Crystal; Space group; Method; Remark; Result; experimental value
Na2O3Pd; C2/m; r2SCAN; -; "ρ 5.03 g/cm³; energy relative to competing phases -119 meV/atom; cohesive energy (E_coh) 3.71 eV/atom"; Na2O3Pd (hexagonal, α-NaFeO2 type, R-3m): density 4.92 g/cm³ (X-ray density, X-ray diffraction)
BaCO3; R3m; PBE; -; magnetization M 0.00 μB per atom; -
Fe3Ir3MnPd; C2/m; r2SCAN; -; magnetization M 0.00 μB per atom; -
LiMnO12Re3; Pm; PBE+U; -; "largest atom-resolved magnetic moment 4.23 Bohr magnetons; magnetisation μ0M 0.00 T; FM stabilisation energy against the most favourable competing order -1 meV per magnetic atom"; -
Ba2O6SnZr; P4/mmm; HSEsol; -; "calculated Eg^dir 4.57 eV; ρ 6.87 g/cm³"; BaZr0.5Sn0.5O3 (alloy, Pm-3m): band gap 4.2 eV (UV-vis diffuse reflectance at room temperature)
ClILa; C2/m; r2SCAN; -; calculated bandgap 0.44 eV; -
Co2LuSb2V; R3m; LDA; -; ρ 9.56 g/cm³; -
Sr3Mn2O5(OH)2; C2; r2SCAN+rVV10; -; calculated bandgap 0.67 eV; -
Ba2NdBiO6; C2/m; PBE; -; atomic volume 17.1 A^3/atom; -
LiNaTe; P-62m; PBE; -; magnetization M 0.00 μB per atom; -
Er2MgSe4; Fd-3m; r2SCAN+rVV10; 4f moments left out; magnetization M 0.00 μB per atom; -
tetragonal O3PbTi; P4mm; r2SCAN; -; atomic volume 13.2 A^3/atom; volume 12.68 Å³/atom (298 K, diffraction)
Cl9CsMn4; I4_1/a; r2SCAN+U+rVV10; -; formation energy per atom -1.76 eV/atom; -
Li2Ni3O6; C2/m; r2SCAN; -; magnetization M 0.00 μB per atom; -
BrFeO3Sr2; P4/nmm; r2SCAN; -; "ρ 4.96 g/cm³; energy relative to competing phases -18 meV/atom; cohesive energy (E_coh) 5.12 eV/atom"; -
CrLi5Mn3Sb4; Cm; r2SCAN; -; atomic volume 20.8 A^3/atom; -